DFT results

With r²SCAN, we obtain for UPS (No. 51) (remark: the magnetic order is undecided) a magnetization M of 0.86 μB/atom. Experiment gives UPS (P4/nmm) a saturation moment per atom of 0.3433 μB (single crystal, 20 K, vibrating-sample magnetometry).
Calculations on Ni6MnO7 (R-3) with r2SCAN+U yield a density of 6.56 g cm⁻³ and a decomposition energy ΔE$_{d}$ (compound minus competing phases) of 7 meV atom⁻¹.